Simulation summary

Compound & Space group & Case & Functional & Result & observed \\
\hline
Cd2YPt & Cmcm, orthorhombic & - & HSE & DOS within ~0.2 eV of E_F 0.336 states/eV per atom & - \\
CaCd2AsSb & P3m1, trigonal & - & r2SCANh & calculated band-gap energy 0.59 eV & - \\
PbHg2ZnSe4 & R3m, rhombohedral & - & HSE & ΔH_f -0.43 eV atom⁻¹ & - \\
Ti2WMn3 & P4/mmm & - & MACE-MPA-0 (machine-learned potential) & bulk modulus B_0 224 GPa & - \\
Ba5Bi2OS & P4/mmm, tetragonal & - & M06-SX & calculated direct band gap 0.929 eV & - \\
CuFe2IO6 & R3, rhombohedral & fixed CuNi2IO6 cell & GGA-PBEsol & net spin moment 0.60 μB/atom & - \\
Ni & Fm-3m & +0.75% uniaxial strain along [111] & GGA-PBEsol & DOS within ~0.2 eV of E_F 1.690 states/eV per atom; average Fermi velocity 2.789 10⁵ m/s; spin polarization around the Fermi energy -80.06 %; highest spin moment of any atom 0.607 μ_B; elastic strain energy 0.601 meV per atom; uniaxial normal stress (compression negative) 2.602 GPa & unstrained Ni (Fm-3m): ordered moment 0.6 μB (for Ni, reduced to saturation at 0 K) \\
In4Al2P5As & P3m1, trigonal & +0.8% (0001) biaxial strain & HSE & atomic volume 24.5 Å3/atom & - \\